{"formula": "PbGa3Pt2Ba2", "sg": "P1, #1", "xc": "r2SCAN", "lattice parameter a [Å]": 4.293, "b-axis lattice constant [Å]": 6.605, "c [Å]": 7.487, "calculated density [g/cm³]": 8.940, "mean nearest-neighbor separation [Å]": 2.810, "average distance from Pb to its 6 nearest neighbors [Å]": 2.959}
{"formula": "Ga2Mn2Si", "sg": "P-3m1, #164", "xc": "r2SCAN+SOC", "density of states within about 0.2 eV of the Fermi energy [states/eV per atom]": 0.483, "maximum atom-resolved spin moment [μB]": 2.592, "highest atom-resolved orbital moment m_L in absolute value [μB]": 0.019}
{"formula": "YNiAl3", "sg": "Pnma", "xc": "MACE-MPA-0 (machine-learned potential)", "ΔH_f [eV per atom]": -0.61, "observed": "formation enthalpy -299 kJ/mol (high-temperature direct synthesis calorimetry)"}
{"formula": "ZrTeSe4", "sg": "C2/m, #12", "case": "neutral vacancy on the zirconium sublattice, 36-atom supercell", "xc": "rVV10", "remark": "doubtful: the cell, or its vacuum, may be too small for this result", "calculated maximum gap around the Fermi energy [eV]": 0.298, "calculated energy gap between occupied and unoccupied states [eV]": 0.298}
{"formula": "Ba4SbSe2Br", "sg": "I4/mmm, #139", "case": "neutral vacancy on the bromine sublattice, 32-atom supercell", "xc": "PBEsol", "average displacement of first-nearest-neighbor atoms away from the defect site [Å]": -0.020, "displacement d_max of the most displaced host atom [Å]": 0.031}
{"formula": "ordered In0.625Al0.375P0.875As0.125", "sg": "R3m, #160", "case": "antimony-on-phosphorus substitution (site 6 of 7), 1 of 28 replaced", "xc": "MS-PBEl", "remark": "doubtful: it includes the strain energy of another functional's geometry", "substitution energy [eV]": 0.86}
{"formula": "BaHgSnS4", "sg": "Ama2", "xc": "HISS", "calculated maximum gap around the Fermi energy [eV]": 3.477, "calculated energy gap between occupied and unoccupied states [eV]": 3.477, "observed": "band gap 2.77 eV (powder)"}
{"formula": "Ga2In4P3Sb3", "sg": "C2, #5", "case": "neutral phosphorus-on-indium antisite defect (site 2 of 2), 24-atom supercell", "xc": "r2SCAN", "average displacement of first-nearest-neighbor atoms away from the defect site [Å]": -0.085, "displacement d_max of the most displaced host atom [Å]": 0.239}